SnGe<sub>3</sub>Se<sub>4</sub> in Cmmm was studied in HSE06, where its theoretical bandgap equals 0.00 eV.

HfTaPd2Si4 in Pm (+2% biaxial strain in the (100) plane, other dimensions held) was studied in r2SCAN, where its theoretical bandgap equals 0.00 eV.

PbTiTa<sub>2</sub>Se<sub>8</sub> in Cm was studied in HSE06 (remark: doubtful: the step to a band edge, which was taken from another method's bands, may not hold here), where its theoretical bandgap equals 0.45 eV.

Within WC, Al3PSb2 in I-4m2 is found to have a theoretical bandgap of 0.81 eV.

InSc<sub>3</sub>O<sub>6</sub> in Cm (+3.6% (010) biaxial strain) was studied in r²SCAN0, where its theoretical bandgap equals 5.82 eV.

Within PBE, Al<sub>3</sub>B<sub>5</sub>Ge in Amm2 is found to have a theoretical bandgap of 0.00 eV.

GaAlBi<sub>2</sub> in P3m1 (uniaxial strain ∥ [0001]: -1.6%) was studied in PBEsol, where its theoretical bandgap equals 0.00 eV.

Within LAK, ZrNbN<sub>2</sub> in P4/mmm is found to have a theoretical bandgap of 0.00 eV.

Bi2TeI in R-3m (-3.6% biaxial strain in the (0001) plane, other dimensions held) was studied in PBE+D3, where its theoretical bandgap equals 0.00 eV.

Within r²SCAN+rVV10, ScInN<sub>2</sub> in P4/mmm (under an applied pressure of 1.5 GPa) is found to have a theoretical bandgap of 1.07 eV.

Bi2MgSnO6 in P4/mmm was studied in HSE06@PBE, where its theoretical bandgap equals 1.83 eV.

Within LDA, a sheet of GaSe is found to have a theoretical bandgap of 1.66 eV.

Experimentally, Si0.70Ge0.30 (alloy, amorphous) has an optical gap of 1.5 eV (film, hydrogenated (a-Si1-xGex:H)). Ge<sub>3</sub>Si<sub>7</sub> in R3m (+1% (0001) biaxial strain) was studied in PBEsol, where its theoretical bandgap equals 0.32 eV.

Within PBE, Nb<sub>3</sub>Ru<sub>2</sub>Al<sub>3</sub> in Pmm2 is found to have a theoretical bandgap of 0.00 eV.

Within PBEsol, alpha-CsSnI<sub>3</sub> (+1.6% [001] uniaxial strain, lateral dimensions fixed) (remark: doubtful: the gap is so narrow that the bands may be crossed or inverted) is found to have a theoretical bandgap of 0.12 eV.

Experiment gives GaAlO3 (alloy, R-3c) a band gap of 6.45 eV (film, XPS energy-loss onset). GaAlO3 in R3m (+0.8% biaxial strain in the (11-20) plane) was studied in TASK, where its theoretical bandgap equals 4.67 eV.

Experimentally, Mg0.5Zn0.5O (alloy) has a band gap of 4.5 eV (film, metastable solid solution). MgZnO<sub>2</sub> in Pmc2<sub>1</sub> (uniaxial strain ∥ [100]: +3%) was studied in GW (G₀W₀@PBEsol), where its theoretical bandgap equals 3.84 eV.

TiNbSiGe in Pmm2 (-1% biaxial strain in the (001) plane) was studied in r²SCAN+rVV10, where its theoretical bandgap equals 0.00 eV.

HfZrC<sub>2</sub>O<sub>8</sub> in I-4m2 (under an applied pressure of 6 GPa) was studied in HSE06@PBE, where its theoretical bandgap equals 6.60 eV.

Within PBE+D3(BJ), PdTeSe in P3m1 ((0001) plane strained biaxially by +3%, remaining dimensions unchanged) is found to have a theoretical bandgap of 0.00 eV.

Li2TaNbO6 in R-3 was studied in PBEsol, where its theoretical bandgap equals 2.83 eV.

Within PBE, SrZrO<sub>3</sub> in P4mm is found to have a theoretical bandgap of 3.38 eV.

Measurements on CoSe2 (Pa-3) find a band gap of 0 eV (a metal, no gap). cubic CoSe<sub>2</sub> in Pa-3 was studied in PW91, where its theoretical bandgap equals 0.00 eV.

Within HSE06@PBE, AlBN<sub>2</sub> in P3m1 is found to have a theoretical bandgap of 5.50 eV.